Computed values

Task: estimate the rev-vdW-DF2 result for Br6CdPb2 (space group P-31m, #162).
Answer: calculated E_g^dir 2.704 eV

Q: What does revPBE0 give for α-V2O5 (space group Pmmn) (+1.5% shear strain between [010] and [001])?
A: The calculated E_g^dir is 4.349 eV.
In experiments on unstrained V2O5 (Pmmn), the smallest direct gap is 2.3 eV (powder, diffuse reflectance).

Task: estimate the HSE06+D3(BJ) result for H11Na2O8P (space group Pmn2_1, #31).
Answer: calculated E_g^dir 7.258 eV

Q: What does CAM-B3LYP give for KPb2Rb3Zn2 (space group Pm, #6) (biaxially strained by -0.75% in the (001) plane)?
A: The calculated E_g^dir is 2.929 eV.

Task: estimate the vdW-DF2 result for CuScS2 (space group P-4m2) (on the lattice of CuInS2).
Answer: calculated E_g^dir 1.723 eV
When unstrained CuScS2 (P3m1) is measured, the smallest direct gap is 2.3 eV (optical absorption).

Q: What does PBEsol give for AlS3Sc3Se3 (space group R3, #146)?
A: The calculated E_g^dir is 1.496 eV.

Task: estimate the LDA result for ordered In0.75Ga0.25N (space group P3m1, #156) (remark: doubtful: the gap is so narrow that the bands may be crossed or inverted).
Answer: calculated E_g^dir 0.020 eV

Task: estimate the PBEsol result for Al5As2In3P6 (space group R3m, #160).
Answer: calculated E_g^dir 0.899 eV

Q: What does r2SCAN give for MgCd3SSe3 (space group P3m1) (-3% biaxial strain in the (0001) plane)?
A: The calculated E_g^dir is 1.424 eV.

Task: estimate the HSE06 result for BiMgPb2Sb (space group Cmc2_1, #36) (remark: doubtful: the gap is so narrow that the bands may be crossed or inverted).
Answer: calculated E_g^dir 0.521 eV

Q: What does HSE06 give for ZnSiBiSb (space group I212121)?
A: The calculated E_g^dir is 0.407 eV and the m_h* (harmonic average over directions) is 0.061 m_e.

Q: What does TASK give for AuGeRhS4 (space group Imma, #74) (biaxially strained by -0.75% in the (100) plane)?
A: The calculated E_g^dir is 1.257 eV.

Task: estimate the HSE06 result for AlCuS2 (space group R3m, #160).
Answer: calculated E_g^dir 0.882 eV and median energy of optical excitations 7.046 eV
Experiment gives AlCuS2 (I-42d) a band gap of 3.46 eV.

Q: What does HSE06@PBE give for a sheet of MoSSe?
A: The calculated E_g^dir is 2.028 eV.

Task: estimate the r²SCAN+D3(BJ) result for Se8Sn3Zr (space group P-3m1, #164).
Answer: calculated E_g^dir 0.501 eV

Q: What does evGW@r²SCAN give for AlKSe2 (space group I-42d, #122) (at p = 6 GPa)?
A: The calculated E_g^dir is 4.857 eV.

Q: What does LDA give for AlF6Na3 (space group I4/mmm, #139) (at p = 15 GPa)?
A: The calculated E_g^dir is 5.630 eV.

Q: What does HSEsol give for O7TaY3 (space group Cmcm, #63)?
A: The calculated E_g^dir is 5.089 eV.

Task: estimate the M08-HX result for Cd5S5TeZn (space group P3m1, #156).
Answer: calculated E_g^dir 2.779 eV

Q: What does PBE0 give for CdMgSeTe (space group P3m1, #156)?
A: The calculated E_g^dir is 2.417 eV.

Q: What does HSE06 give for Na2TlAsO4 (space group I-42m) (on the lattice of Na2TlPO4)?
A: The calculated E_g^dir is 4.500 eV and the m_h* (harmonic average over directions) is 1.129 m_e.

Q: What does PBEsol give for MgPSbSn (space group I2_12_12_1, #24) (at the lattice parameters of MgSnPAs)?
A: The calculated E_g^dir is 0.514 eV.

Task: estimate the HLE16 result for lithium niobate-type MgO3Ti (biaxially strained by +1% in the (0001) plane).
Answer: calculated E_g^dir 3.390 eV
In the lab, unstrained MgO3Ti (R-3) shows a band gap of 3.7 eV (298 K).

Q: What does HSE06 give for Cr2GaNaO8 (space group C2/m, #12) (biaxially strained by +2.4% in the (100) plane)?
A: The calculated E_g^dir is 3.741 eV, the E(ε) − E(0) is 4.700 meV per atom and the mean biaxial stress (tension positive) is 2.365 GPa.